Formula, Symmetry, Case, experiment, Theory, Remark, Result
tetragonal Al3 Cu1 Ni4, P4/mmm, -, -, PET-OMat-S (machine-learned potential), -, B0 163 GPa
cubic F6 K1 Sb1, Fm-3m, +1.5% uniaxial strain along [001], -, PBEsol, -, effective mass of electrons 1.12 m_0
trigonal F6 Li2 Nb1, P312, -, -, SCAN, doubtful: it includes the strain energy of another functional's geometry, formation energy -3.19 eV per atom
monoclinic benzene (C6H6), P21/c, -, -, PBEsol+D3(BJ), doubtful, direction-averaged hole mass mh (harmonic mean) 2.781 m_0
Cs3RhCl6, R-3, -, -, PET-MAD-S 1.6 (machine-learned potential), -, cell volume per atom 34.1 Å³/atom
tetragonal C1 Cl1 Sb1, I4mm, -, -, PBEsol+D3(BJ), -, effective mass of electrons 1.22 m_0
monoclinic Co3 Ti1 W1, Cc, -, -, HISS, -, density of states N(E) averaged over approximately EF ± 0.2 eV 0.516 states/eV per atom
Ga2Te5, I4/m, +2% uniaxial strain along [100], -, PBEsol, doubtful, direction-averaged hole mass mh (harmonic mean) 0.401 m_0
Ga4PAsSb2, Amm2, -, -, PBEsol, without LO-TO splitting, highest phonon wavenumber at q = 0 (without LO–TO splitting) 314 cm⁻¹
NaZn4As3, R-3m, -1.6% uniaxial strain along [11-20], -, PBEsol, -, density of states N(E) averaged over approximately EF ± 0.2 eV 0.065 states/eV per atom; elastic strain energy 1.494 meV atom⁻¹; uniaxial stress σ (positive in tension) -1.384 GPa
Mg2HgS2Te, Cm, -, -, WC, -, effective mass of electrons 0.16 m_0
NbAlMo6, P4/mmm, +4.5% biaxial strain in the (001) plane, -, PBEsol, -, cell volume per atom 16.2 Å³/atom
hexagonal Al3 Cu2 Gd1, P6/mmm, -, -, PET-OMat-S (machine-learned potential), -, formation energy -0.44 eV per atom
triclinic Al1 In1 Se1 Te3 Zn1, P1, -, -, HSE06, -, theoretical band gap 1.91 eV
orthorhombic Co2 Se1, Cmcm, on the lattice of Co2Te, -, LDA, -, magnetic moment 0.69 μB per atom
hexagonal Ga1 Mg7, P-6m2, -, -, SCAN, -, density of states N(E) averaged over approximately EF ± 0.2 eV 0.398 states/eV per atom
orthorhombic Ir2 Ni6 Pd1 Pt3, Pmm2, -, -, PET-OMat-S (machine-learned potential), -, formation energy -0.02 eV per atom
orthorhombic Co3 Ni1 Si4 Y2, C222, -, -, r2SCAN, -, density of states N(E) averaged over approximately EF ± 0.2 eV 0.610 states/eV per atom
Ni2CuIn4, R-3m, -, -, HSE06, -, cell volume per atom 19.0 Å³/atom
monoclinic Li3 Nb1 S2 Se2, Cc, Cc order with 67% unlike pairs, -, MACE-MPA-0+D3(BJ) (machine-learned potential), -, highest zone-center phonon frequency of the computed cell 465.2 cm⁻¹
tetragonal Al3 Fe4 Mn1, P4/mmm, -, -, HSE06, doubtful: it relaxed to a cell whose proportions differ from the given one's by over 8%, density of states N(E) averaged over approximately EF ± 0.2 eV 0.277 states/eV per atom; spin polarization around the Fermi energy -33.33 %; maximum site-projected spin moment 3.981 μ_B
BiS2, C2/m, -1.6% uniaxial strain along [001], "BiS2 (monoclinic high-pressure phase, C2/m): band gap = 1.1 eV (powder, UV-Vis-NIR spectroscopy)", HSE06+D3(BJ), -, theoretical band gap 1.66 eV
delafossite ScCuO2, R-3m, +4.5% biaxial strain in the (0001) plane, "unstrained ScCuO2 (3-layer polytype, R-3m): optical gap = 3.88 eV (powder, UV-vis absorption spectra)", r2SCAN, -, theoretical lowest direct bandgap 2.502 eV
Co4Ni, Immm, -1% biaxial strain in the (100) plane, -, PBEsol, doubtful, elastic strain energy 3.179 meV atom⁻¹
triclinic C10H8Br2Cl2N2Pt, P-1, -, "volume = 13.07 Å³/atom (150 K, diffraction)", HSE06+D3(BJ), -, cell volume per atom 12.9 Å³/atom
Ba2UCuO6, I4/m, -, -, HSE06, -, theoretical band gap 3.09 eV
UBi2O6, P-3m1, "+1.5% biaxial strain in the (0001) plane, other dimensions held", -, HSE06, -, theoretical lowest direct bandgap 3.234 eV
orthorhombic Al4 Co1 Cu3, Cmmm, -, -, MACE-MPA-0 (machine-learned potential), -, "VRH shear modulus G 38.88 GPa; VRH Young's modulus 106.6 GPa; Hill-averaged Poisson ratio 0.370; speed of sound (longitudinal, polycrystalline) 5.687 km s⁻¹; polycrystalline transverse sound velocity 2.579 km s⁻¹; Debye temperature ΘD from the average sound velocity 371.1 K"
rhombohedral As2 Cs3 In3, R-3m, -, -, PBEsol, -, formation energy -0.14 eV per atom
rhombohedral Br6 In2 Rb1 Y1, R3, +1.6% biaxial strain in the (10-10) plane, -, mTASK, -, theoretical band gap 5.05 eV
monoclinic Ni1 Si4 Ti2 Zr1, Pm, -, -, PBEsol, -, cell volume per atom 15.1 Å³/atom
TaNb3C2N2, P3m1, -, -, MACE-MPA-0 (machine-learned potential), -, VRH shear modulus G 111.3 GPa; VRH Young's modulus 300.6 GPa; C11 519.1 GPa; C12 253.0 GPa; C13 211.2 GPa; C33 635.3 GPa